crystal & symmetry & case & theory & remark & result & observed \\
\hline
orthorhombic RbNbB$_2$O$_6$ & Pmn2$_1$ & - & r²SCAN & - & mass per unit volume 3.49 g/cm3; energy above the convex hull of competing phases -9 meV atom⁻¹; atomisation energy per atom 6.36 eV atom⁻¹ & - \\
Rb2SiF6:Mn⁴⁺ at 6 GPa & - & - & our DFT code and PySCF (periodic CASCI) & - & ⁴A_2g → ²E_g excitation energy 1.797 eV; Stokes shift of the quartet T$_2$ excited state 0.405 eV; emission energy 1.797 eV & - \\
Sb in Cu at 350 °C and +0.4 GPa & - & - & PBEsol energies in the five-frequency model & positive pressure is hydrostatic tension & diffusion activation energy Q$_{solute}$ 1.71 eV & - \\
TlCu3Se2 & C2/m & - & r2SCAN+rVV10 & - & V/N 19.2 A^3/atom & - \\
hexagonal ordered Cs$_{0.5}$Na$_{0.5}$S & P6$_3$/mmc & - & r2SCAN+rVV10 & - & V/N 30.8 A^3/atom & - \\
orthorhombic ReFeP & Pnma & - & r²SCAN & - & net magnetization 0.00 μB per atom & - \\
silicon in the (001) face of germanium at −1.5 percent strain with the arsenic chemical potential set to Δμ = −0.25 eV & - & - & VASP (PBE) & - & surface free energy 0.523 J/m2; distance in μ from phase coexistence 0.30 eV; E$_{segr}$ 0.0358 eV & - \\
cubic La$_3$InBr$_3$ & Pm$\bar{3}$m & - & r2SCAN+rVV10 & - & mass per unit volume 5.30 g/cm3; atomisation energy per atom 4.37 eV atom⁻¹; DOS(E$_F$) 0.24 per eV per atom & - \\
orthorhombic Ac$_2$RuGa & Amm2 & - & r2SCAN+rVV10 & - & V/N 27.8 A^3/atom & - \\
cubic cesium thallium trichloride & Fm$\bar{3}$m & - & r2SCAN+rVV10 & - & mass per unit volume 4.37 g/cm3; energy above the convex hull of competing phases 18 meV atom⁻¹; atomisation energy per atom 3.03 eV atom⁻¹ & - \\
orthorhombic LaNiGe$_2$ & Cmcm & (131) surface, spin-unpolarized & r²SCAN & - & electron work function 3.65 eV & - \\
trigonal yttrium oxyselenide & P$\bar{3}$m1 & - & r²SCAN & - & ΔE$_f$ -3.42 eV atom⁻¹ & - \\
ZrO2: monoclinic ZrO2 with 1 Cl, 1 Nb and 1 O added, and 1 Zr removed, structure a55414 & - & - & our DFT code (PBEsol) & - & E − E$_{start}$ 0.13 eV & - \\
monoclinic osmium digermanide & C2/m & - & HSE06 & - & calculated E$_{gap}$ 0.20 eV & - \\
ZrGeO4 & I41/a & - & r²SCAN & - & hydrogenic donor binding energy 118.92 meV; hydrogenic donor radius 3.6 angstrom; static relative permittivity ε$_r$ screening a point charge 17.1 & - \\
johachidolite CaAlB$_3$O$_7$ & - & neutral boron-site vacancy, boron-rich environment & r²SCAN & - & defect formation enthalpy ΔH$_f$ 10.04 eV & - \\
rhombohedral CsPt$_2$Au & R$\bar{3}$m & (0001) surface & r²SCAN & - & electron work function 1.21 eV & - \\
orthorhombic Ba$_2$CrO$_4$ & Pnma & - & r2SCAN+U & - & mass per unit volume 5.47 g/cm3; energy above the convex hull of competing phases -24 meV atom⁻¹ & - \\
rock-salt scandium antimonide & Fm$\bar{3}$m & - & r2SCAN+rVV10 & - & ΔE$_f$ -1.13 eV atom⁻¹ & formation enthalpy -224 kJ/mol, or -1.161 eV/atom (298 K, direct synthesis calorimetry) \\
ThCr2Si2-type BaCo$_2$As$_2$ & - & (103) surface, spin-unpolarized & r²SCAN & - & electron work function 3.48 eV & - \\
rhombohedral lutetium(III) telluride & R$\bar{3}$ & interstitial hydrogen atom & the study of a defect (r2SCAN, against HSE06's band edges) & - & formation energy of the defect with the Fermi level at mid-gap, under growth conditions that favour it 1.70 eV & - \\
ScRe2SiC & Cmcm & - & r²SCAN & - & mass per unit volume 10.22 g/cm3; energy above the convex hull of competing phases 96 meV atom⁻¹; atomisation energy per atom 6.68 eV atom⁻¹; DOS(E$_F$) 0.43 per eV per atom & - \\
YZr4Si3 & Cmcm & - & r²SCAN & - & net magnetization 0.00 μB per atom & - \\
tetragonal Ca$_4$SnSe$_5$ & I4 & - & r²SCAN & - & net magnetization 0.00 μB per atom & - \\
rock-salt yttrium arsenide & - & - & PBE & - & ΔE$_f$ -1.57 eV atom⁻¹ & formation enthalpy -77.4 kcal/mol (NaCl structure) \\
TlCuGa2O4 & C2 & - & HSE06+D3 & - & net magnetization 0.00 μB per atom & - \\
Tb2HfN2S2 & R3m & - & r²SCAN & - & ΔE$_f$ -2.10 eV atom⁻¹ & - \\
tetragonal tin dichloride difluoride & I4/mmm & - & rev-vdW-DF2 & - & mass per unit volume 3.11 g/cm3; energy above the convex hull of competing phases -26 meV atom⁻¹ & - \\
Au/Ag(111) at −1% strain & - & - & our DFT code (PBE) & - & d-band center ε$_d$ -3.57 eV; minimum exchange energy with the second layer -0.05 eV; OH adsorption energy minus the scaling prediction 0.09 eV; oxygen reduction overvoltage 0.778 V & - \\
hexagonal Y$_3$CuAg$_2$In$_3$ & P$\bar{6}$2m & - & r²SCAN & - & V/N 22.4 A^3/atom & - \\
hexagonal LaRuIn & P$\bar{6}$2m & - & r²SCAN & - & V/N 22.9 A^3/atom & - \\
orthorhombic EuNiC$_2$ & Amm2 & - & r²SCAN & - & calculated E$_{gap}$ 0.00 eV & - \\